| compound | space group | system | theory | result | experiment |
|---|---|---|---|---|---|
| Si₃C₂ | R3m, #160 | -3% isotropic strain within the (0001) plane | rev-vdW-DF2 | volume per atom 11.5 Å³ per atom | - |
| molybdenum disulfide | - | freestanding sheet, biaxial in-plane strain ε = +2% | REBO (force field) | lowest zone-center optical phonon frequency (negative if imaginary) 280.9 cm⁻¹ | - |
| MoSeTe | P6̄m2, #187 | under biaxial strain of -2.25% in the (0001) plane, other dimensions fixed | HSE06@PBE | theoretical smallest direct gap 1.305 eV | - |
| ordered Ta₀.₅Nb₀.₅N | P3m1, #156 | - | DFT-LDA | volume per atom 12.7 Å³ per atom | - |
| ordered Ge₀.₇₅Si₀.₂₅ | Cm, #8 | - | DFT (PBE) | arithmetic mean of the Voigt and Reuss shear moduli 50.92 GPa; Young's modulus (Voigt–Reuss–Hill average) 121.7 GPa; VRH Poisson's ratio 0.195; Vickers hardness predicted by an empirical model 7.688 GPa; longitudinal wave velocity of the polycrystalline aggregate 5.489 km s⁻¹ | - |
| B2 IrAl | - | at p = 1.5 GPa | revTPSS | volume per atom 13.3 Å³ per atom | - |
| CaCdZnSb2 | P3m1 | +1% biaxial strain in the (0001) plane | DFT (PBEsol) | volume per atom 26.6 Å³ per atom | - |
| CaHgGeSe3 | P-6 | - | HSE06 hybrid DFT | theoretical E_gap 1.17 eV | - |
| CrPbO₄ | Cmmm, #65 | - | DFT (PBE) | density of electronic states g(E) within roughly 0.2 eV on either side of the Fermi level 0.406 states/eV per atom; spin polarisation near the Fermi level 97.09 %; largest atomic spin magnetic moment 1.827 Bohr magnetons | - |
| PbSrTi₂O₆ | P4mm, #99 | - | GW (G0W0 from PBE) | theoretical E_gap 3.35 eV | Pb0.5Sr0.5TiO3 (alloy): optical gap = 3.55 eV (film) |
| IrPtAl₂ | P4/mmm, #123 | under biaxial strain of +3% in the (001) plane, other dimensions fixed | DFT (PBEsol) | density of electronic states g(E) within roughly 0.2 eV on either side of the Fermi level 0.277 states/eV per atom; Fermi velocity averaged over the Fermi surface 7.523 10⁵ m/s | - |
| NaNbS₂ | P6₃/mmc, #194 | +1.5% isotropic strain within the (101̄0) plane | DFT (PBE) | volume per atom 18.5 Å³ per atom | unstrained NaNbS2 (P63/mmc): volume = 17.81 Å³/atom (diffraction) |
| chromium(III) chloride | - | freestanding sheet, biaxial in-plane strain ε = +3% | DFT-LDA | largest atomic spin magnetic moment 2.667 Bohr magnetons; strain energy 8.998 meV atom⁻¹; mean in-plane 2D stress (positive = tensile) 1.443 N/m | - |
| HfWO₄ | C2/m, #12 | - | DFT (PBE) | density of electronic states g(E) within roughly 0.4 eV on either side of the Fermi level 0.314 states/eV per atom | - |
| ordered AlP₀.₅As₀.₅ | R3m, #160 | - | WC | C13 40.33 GPa; C33 149.8 GPa; C44 37.10 GPa; VRH Poisson's ratio 0.269; Vickers hardness predicted by an empirical model 6.356 GPa; longitudinal wave velocity of the polycrystalline aggregate 6.645 km s⁻¹ | - |
| AuInSTe | R3m, #160 | - | DFT (PBE) | unit cell dimension a 4.333 angstrom; cell parameter along the c axis 21.88 angstrom; density ρ 6.602 g cm⁻³; average nearest-neighbour interatomic distance 2.574 angstrom; shortest center-to-vertex distance in the Te coordination polyhedron 2.862 angstrom; longest center-to-vertex distance in the Te coordination polyhedron 2.862 angstrom | - |
| CaPbSn₂O₆ | P4mm, #99 | - | DFT (PBEsol) | formation energy from the elements -1.85 eV atom⁻¹ | - |
| TiTaCu₆ | Pmm2, #25 | +3.6% shear, axes [100] and [001] | DFT (PBEsol) | density of electronic states g(E) within roughly 0.2 eV on either side of the Fermi level 0.484 states/eV per atom; strain energy 2.314 meV atom⁻¹; shear stress σs 1.577 GPa | - |
| cuprous oxide | Pn3̄m, #224 | - | DFT (PBE) | unit cell dimension a 4.308 angstrom; density ρ 5.942 g cm⁻³; average nearest-neighbour interatomic distance 1.866 angstrom | a = 4.27 Å (cuprite, 299 K), density = 6.1047 g/cm³ (cuprite, 299 K, X-ray density) |
| MgPbF₄ | Pmn2₁, #31 | - | DFT-LDA | electron effective mass 1.33 m_e | - |
| wurtzite beryllium sulfide | - | - | PBE0 | theoretical E_gap 5.44 eV | BeS (F-43m): band gap = 5.5 eV |
| MgLu₂In | Fm3̄m, #225 | - | r²SCAN+rVV10 | C44 66.00 GPa; VRH Poisson's ratio 0.303 | - |
| Cd2SSe | Amm2 | - | r²SCAN+rVV10 | theoretical E_gap 0.28 eV | - |
| CdZnO2 | P3m1 | - | r2SCAN meta-GGA | bulk modulus 120 GPa | - |